DFT results

V2MgO5 (Cmcm, no. 63), -2.4% uniaxial deformation along [001] by HSE06 -> largest on-site spin moment 1.029 Bohr magnetons
AgZnTe2 (I-42d), -1.5% uniaxial strain along [110] by PET-OMat-S (machine-learned potential) -> average volume per atom 30.6 Å³/atom
FeCl2F6 (R-3), on the lattice of OsCl2F6 by LDA -> spin polarization P close to the Fermi level 94.77 %, largest on-site spin moment 2.195 Bohr magnetons
InSc3YN5 (Imm2, no. 44) by MACE-MPA-0 (machine-learned potential) -> formation enthalpy -1.43 eV atom⁻¹
Ta4C3P (R-3m, no. 166) by WC -> near-Fermi-level density of states (DOS, window half-width ≈ 0.2 eV) 0.393 states/eV per atom
Cu2AgPTe4 (Ama2, no. 40) by PET-OMat-S (machine-learned potential) -> formation enthalpy 0.03 eV atom⁻¹
Ag3AuBa2Ge4 (P-4m2, no. 115), at p = 6 GPa by PET-OMat-S (machine-learned potential) -> average volume per atom 21.8 Å³/atom
CoCuMo (P21/m, no. 11) by MACE-MPA-0 (machine-learned potential) (remark: without LO-TO splitting) -> maximum zone-center phonon frequency (no LO-TO splitting) 224 1/cm
SnAlFe (I4mm, no. 107) by vdW-DF-cx -> near-Fermi-level density of states (DOS, window half-width ≈ 0.2 eV) 0.204 states/eV per atom, mean carrier speed at the Fermi energy 5.664 10⁵ m/s, spin polarization P close to the Fermi level 79.32 %, largest on-site spin moment 1.158 Bohr magnetons
AlLaSe2 (Cm, no. 8) by PET-OMat-S (machine-learned potential) -> G_VRH 32.57 GPa, Young's modulus (Voigt–Reuss–Hill average) 80.89 GPa, maximum phonon frequency at Γ (simulation cell) 314.5 1/cm, Poisson's ratio (Voigt–Reuss–Hill average) 0.242, polycrystalline longitudinal elastic wave velocity vl 4.234 km/s, transverse acoustic velocity vT in polycrystalline form 2.470 km/s
Ru5Ta4 (I4/mmm, no. 139) by PET-OMat-S (machine-learned potential) -> minimum optical phonon frequency ω_min at the Γ point (imaginary modes negative) 82.55 1/cm
AgTa2 (Fmmm, no. 69) by PET-OMAD-S (machine-learned potential) -> minimum optical phonon frequency ω_min at the Γ point (imaginary modes negative) 62.15 1/cm
PtMnGe (P63/mmc, no. 194) by PBEsol -> polycrystalline longitudinal elastic wave velocity vl 4.051 km/s, transverse acoustic velocity vT in polycrystalline form 1.765 km/s, Debye temperature ΘD from the average sound velocity 243.7 K
Mo3Ti2Ta (I4/mmm, no. 139) by r2SCAN -> formation enthalpy -0.07 eV atom⁻¹
Pb5Mg2S5Se2 (Cm, no. 8) by HSE06 -> calculated bandgap 1.10 eV
PdRhAs (P4/nmm, no. 129) by HSE06 -> minimum optical phonon frequency ω_min at the Γ point (imaginary modes negative) 56.96 1/cm
ZnPt2Fe (P4/mmm, no. 123), under biaxial strain of +1.2% in the (001) plane by PBEsol+SOC -> near-Fermi-level density of states (DOS, window half-width ≈ 0.2 eV) 0.488 states/eV per atom, largest on-site spin moment 2.959 Bohr magnetons, maximum magnitude of the site-projected orbital moment 0.063 Bohr magnetons
A-site-ordered spinel Cr4InCuSe8, ++−− spin pattern by PBEsol -> largest on-site spin moment 2.786 Bohr magnetons, E − E(FM start) 32.25 meV per Cr atom
Sc2AgLi (Cmcm) by PET-OMat-S (machine-learned potential) -> G_VRH 19.70 GPa, Young's modulus (Voigt–Reuss–Hill average) 52.87 GPa, Poisson's ratio (Voigt–Reuss–Hill average) 0.342, polycrystalline longitudinal elastic wave velocity vl 4.427 km/s, transverse acoustic velocity vT in polycrystalline form 2.169 km/s, Debye temperature ΘD from the average sound velocity 265.9 K
Al3NiNb2 (P63/mmc, no. 194) by HSE06 (remark: doubtful: it includes the strain energy of another functional's geometry) -> formation enthalpy -0.60 eV atom⁻¹
Sc6SnTe4S (C2/m), on the lattice of Sc6GeTe4S by HSE06 -> near-Fermi-level density of states (DOS, window half-width ≈ 0.4 eV) 0.430 states/eV per atom
SnCs2Br4I2 (I4/mmm, no. 139) by SCAN -> calculated Eg^dir 1.086 eV; vs observed: SnCs2Br4I2 (alloy, Fm-3m): band gap = 1.63 eV (film, from diffuse reflectance spectra)
WSe3 (C2/m) by PBEsol -> average volume per atom 22.5 Å³/atom
niobium pentaiodide (P-1, no. 2), at p = 2 GPa by HSE12 -> calculated bandgap 1.26 eV; vs observed: NbI5 (phase not stated) at ambient pressure: band gap = 1.0 eV
W4Nb2TaAl (C2/m, no. 12) by r2SCAN -> calculated bandgap 0.00 eV
HfNbRuNi (P4mm) by RPA@r2SCAN (remark: doubtful: it includes the strain energy of another functional's geometry) -> formation enthalpy -0.34 eV atom⁻¹
PtS2 (R-3m) by GW (G0W0 from r2SCAN) -> calculated Eg^dir 2.311 eV
zinc antimonate (C2/m, no. 12), at p = 20 GPa by PBEsol -> average volume per atom 10.6 Å³/atom; vs observed: ZnSb2O6 (P42/mnm) at ambient pressure: volume = 11.19 Å³/atom (diffraction)
Zr4HfWN6 (C2/m) by PBEsol -> formation enthalpy -1.33 eV atom⁻¹
TiSn3TeSe7 (Cm, no. 8) by rev-vdW-DF2 -> average volume per atom 25.9 Å³/atom
GaBP2 (P-4m2, no. 115), at the lattice parameters of GaBAs2 by M05-2X -> calculated bandgap 3.82 eV
ZnAuPt2Ba4 (P-6m2, no. 187), under biaxial strain of +1.6% in the (11-20) plane by r2SCAN -> near-Fermi-level density of states (DOS, window half-width ≈ 0.2 eV) 0.686 states/eV per atom, energy relative to the unstrained structure 1.336 meV per atom, mean biaxial stress (tension positive) 0.378 GPa